Simulation summary

## BiPdPt3Sb7 (#146)
PBE results
calculated electronic band gap: 0.00 eV

## GeAsSe (#52), sheet, 2L
r²SCAN results
calculated electronic band gap: 2.10 eV

## 2H-tungsten disulfide (#194), sheet, 3L
HSE06@PBE results
calculated electronic band gap: 1.74 eV
experimental value: WS2 (P63/mmc): band gap 2.21 eV (few layers, 2 layers, 300 K, localized electric force microscopy)

## ordered Si0.5Ge0.5(100) slab (#45), H-terminated 10.2 Å slab
PBEsol results
remark: doubtful: the gap is so narrow that the bands may be crossed or inverted
calculated electronic band gap: 0.09 eV
experimental value: Si0.5Ge0.5 (alloy, amorphous): optical gap 1.45 eV (film, hydrogenated a-Si,Ge:H, about 50 at.% Ge, glow discharge, Tauc plot)

## zincblende gallium antimonide(110) slab (#216), 4.3 Å thick film
LDA results
calculated electronic band gap: 0.97 eV
experimental value: bulk GaSb (zinc blende, F-43m): band gap 0.72 eV (300 K, optical absorption)

## Zr2Co2In (P4/mbm), (100) surface, 7.1 Å film
PBEsol results
calculated electronic band gap: 0.00 eV

## ordered ZnSe0.5Te0.5 (#156)
HSE06@PBE results
calculated electronic band gap: 1.47 eV
experimental value: ZnSe0.5Te0.5 (alloy, F-43m): band gap 2.12 eV

## NiCu (C2/m), (100) surface, 4.0 Å film
PBEsol results
calculated electronic band gap: 0.00 eV

## ZnBe3S2Te2(11-20) slab (#160), 7.7 Å thick film
r²SCAN results
calculated electronic band gap: 2.58 eV

## ordered Ge1.5Sn0.5SiN4 (#6)
PBE0@PBE results
calculated electronic band gap: 4.13 eV

## ordered Mg0.5Zn0.5Se, (11-20) film, film thickness ~8 Å
GLLB-SC results
calculated electronic band gap: 4.31 eV

## In3Lu2N5 (#71)
HSE06@PBE results
calculated electronic band gap: 1.18 eV

## fcc ytterbium (#225)
HSE06 results
remark: doubtful: the step to a band edge, which was taken from another method's bands, may not hold here; 4f levels left out
calculated electronic band gap: 0.00 eV
experimental value: band gap 0 eV (a metal, no gap)

## 2H-silicon carbide(10-10) slab (#186), H-terminated 5.4 Å slab
HSE06@PBE results
calculated electronic band gap: 4.49 eV
experimental value: bulk SiC (2H, P63mc): band gap 3.2 eV

## InSb3Se3Te3, sheet
PBEsol results
calculated electronic band gap: 0.48 eV

## ordered Hf0.5Ti0.5O2(010) slab (#11), 7.7 Å thick film
HSE06 results
calculated electronic band gap: 5.54 eV
experimental value: Hf0.5Ti0.5O2 (orthorhombic, Pbcn): optical gap 3.42 eV (nanostructure, nanocrystalline sputtered film, allowed indirect transition, optical transmission)